DFT results

LDA run on intermetallic Mg2ScPd3 in P4/mmm, No. 123, uniaxially strained by +3% along [110] finished: computed electronic band gap = 0.00 eV
PBEsol run on RbTlCuAuI4 in C2, +0.5% uniaxial strain along [100] finished: lowest zone-centre optic mode frequency (negative when imaginary) = 19.45 1/cm
vdW-DF-cx run on B1 Br2 Mg1 O3 Tl1 Zn1 in R3, No. 146 finished: E_f = -1.92 eV/atom
HSE06 run on barium lanthanum sulfide Ba2LaS3 in P-3m1, No. 164 finished: c33 = 91.56 GPa, c44 = 43.39 GPa, Poisson's ratio (Hill) = 0.259, longitudinal acoustic velocity (polycrystalline average) = 4.573 km/s, shear sound speed (polycrystalline) = 2.610 km/s, elastic-constant Debye temperature TD = 278.8 K
AM05 run on scandium titanium nitride ScTi2N3 in P-3m1, No. 164 finished: average volume per atom = 9.8 Å^3/atom
PBEsol run on Ca3LaPd2Zn4 in C2 finished: average volume per atom = 21.4 Å^3/atom
r2SCAN run on intermetallic ZnRh3 in P-6m2, No. 187 finished: DOS within ~0.2 eV of EF = 1.144 states/eV per atom, ⟨vF⟩ = 3.400 10⁵ m/s, directionally averaged bare plasma frequency = 5.808 eV, free-carrier plasma energy in the ab plane = 6.540 eV, unscreened plasma frequency along c = 3.955 eV, orientation-averaged ρλ product = 6.524 10⁻¹⁶ Ω m²
MACE-MPA-0 (machine-learned potential) run on Hg2 Se4 Te1 Zn3 in R3m, No. 160, external pressure of 4 GPa (remark: without LO-TO splitting) finished: maximum zone-center phonon frequency (no LO-TO splitting) = 228 1/cm
BEEF-vdW run on cesium gold bromide Cs4AuBr3 in Cmmm, No. 65 finished: E_f = -1.63 eV/atom
r2SCAN+D3(BJ)-ATM run on cesium iridium telluride CsIrTe2 in R-3m, No. 166, uniaxially strained by +0.75% along [0001] (remark: without LO-TO splitting) finished: maximum zone-center phonon frequency (no LO-TO splitting) = 175 1/cm
PBEsol run on intermetallic V2Ir3Ga in P4/mmm, No. 123 finished: E_f = -0.50 eV/atom
HISS run on YNiHgGe2 in I-4m2, +0.75% biaxial strain in the (001) plane (remark: without LO-TO splitting) finished: maximum zone-center phonon frequency (no LO-TO splitting) = 290 1/cm
rSCAN run on C5 Cr1 Si2 W2 in P3m1, No. 156 finished: DOS within ~0.2 eV of EF = 0.311 states/eV per atom, degree of spin polarisation around EF = -21.24 %, maximum local spin moment = 1.917 μB
LDA run on 3R-MoSe2 in R3m, No. 160, uniaxial ε_[11-20] = -3%, ε⊥ = 0 finished: lowest zone-centre optic mode frequency (negative when imaginary) = 169.5 1/cm
MS-PBEl run on intermetallic AgCoZnGa in F-43m, No. 216, with the lattice vectors of IrCoZnGa finished: net spin moment = 0.35 Bohr magnetons per atom
HSE12 run on As1 In3 N2 in Cm, No. 8 finished: computed electronic band gap = 0.00 eV
PBEsol+D3 run on 3R-GaSe, uniaxially strained by +2.4% along [1-100] finished: computed direct gap Eg,dir = 0.706 eV; vs experimental value: unstrained GaSe (R3m): band gap 2.0 eV
r2SCAN+D3(BJ) run on S5 Ta2 Te1 W1 in P3m1, No. 156 finished: E_f = -0.97 eV/atom
PET-OMat-S (machine-learned potential) run on Cd1 Hg1 Mg2 S5 Zn1 in Cm, No. 8 finished: G_VRH = 20.13 GPa, modulus of elasticity (Hill average) = 53.88 GPa, highest Γ-point phonon frequency of the simulation cell = 342.0 1/cm, Poisson's ratio (Hill) = 0.338, longitudinal acoustic velocity (polycrystalline average) = 4.478 km/s, shear sound speed (polycrystalline) = 2.215 km/s
PBEsol run on lanthanum silver fluoride LaAgF4 in P4/mmm, No. 123 finished: effective mass of electrons = 0.56 m_0
PBEsol run on intermetallic Sr4Cd in Pm-3m, No. 221 finished: E_f = 0.01 eV/atom
PBEsol run on MgMnNi4Au2N2 in I4/mmm (remark: not the ground state) finished: net spin moment = 0.35 Bohr magnetons per atom
HSE06 run on TiPtCu4 in F-43m, +1.5% shear strain between [110] and [001] finished: computed electronic band gap = 0.00 eV
r2SCAN run on Ba3SSe2 in Immm finished: mh* (harmonic average over directions) = 0.565 m_0